Calculated properties

PBEsol gives cesium hexabromoselenate (Cs2SeBr6) (Fm-3m) (-1% biaxial strain parallel to (001)) a frequency of the lowest Γ-point optical mode (negative values denote imaginary frequencies) of 36.49 1/cm, a ⟨ε∞⟩ of 4.583, an isotropically averaged refractive index n(λ → ∞) of 2.141 and an optical anisotropy Δn (ne − no) of -0.008. PBE predicts that TiWAl2 (I4/mmm) has a calculated energy gap of 0.0 eV. HSE06 predicts that BaCaRu2O6 (I-42m) (keeping the SrCaRu2O6 lattice) has a calculated energy gap of 0.0 eV. PBE+U gives MgFe10ZnO16 (Cm) a unit-cell edge length a of 10.47 Å, a unit-cell parameter b of 6.071 Å, a lattice parameter c of 10.47 Å and an interaxial angle β in the conventional cell of 109.1 deg. rev-vdW-DF2 predicts that WReS4 (P-6m2) (at 2 GPa) has a volumetric change of -4.141 %. HSE06@PBE gives SnGeO4 (R-3m) a calculated min. direct gap of 3.968 eV. revPBE predicts that SiGe (P-3m1) has an enthalpy of formation of 0.0 eV atom⁻¹. HSE06@PBE predicts that GeSiN2O (P2_1) has a calculated min. direct gap of 5.177 eV. SevenNet-0 (machine-learned potential) predicts that CoNiCu2 (Imm2) (-1.5% uniaxial strain along [001]) has a V/N of 11 Å3/atom. PET-MAD-S 1.6 (machine-learned potential) predicts that SnSi2O6 (C2) (uniaxial [100] strain of -3%) has a V/N of 14 Å3/atom. PET-MAD-S 1.6 (machine-learned potential) predicts that NbMo (Pm-3m) has a longitudinal sound velocity vl (polycrystalline) of 4.994 km/s, a vt (polycrystal) of 2.558 km/s and a θD^el of 332.7 K. Experimentally, Nb0.5Mo0.5 (alloy, bcc, Im-3m) has a Debye temperature of 380 K (calorimetric). SCAN gives w-indium(III) nitride (-1.2% biaxial strain parallel to (0001)) a V/N of 15 Å3/atom. Experimentally, unstrained InN (P63mc) has a volume of 15.39 Å³/atom (diffraction). PET-OMat-S (machine-learned potential) gives Hg2SSe (P3m1) (-2.25% biaxial strain parallel to (0001)) a V/N of 28 Å3/atom. PBE+U gives Ba3Rh2MnO9 (P6_3/mmc) a net magnetic moment μ of 0.0 μB per atom. rev-vdW-DF2 predicts that Hf2ZrSSe5 (P3m1) has a calculated energy gap of 0.2 eV. PBE+U predicts that Ba3ScMnO6 (C2/c) has a unit-cell edge length a of 9.331 Å, a unit-cell parameter b of 10.32 Å, a lattice parameter c of 7.284 Å and an interaxial angle β in the conventional cell of 94.70 deg.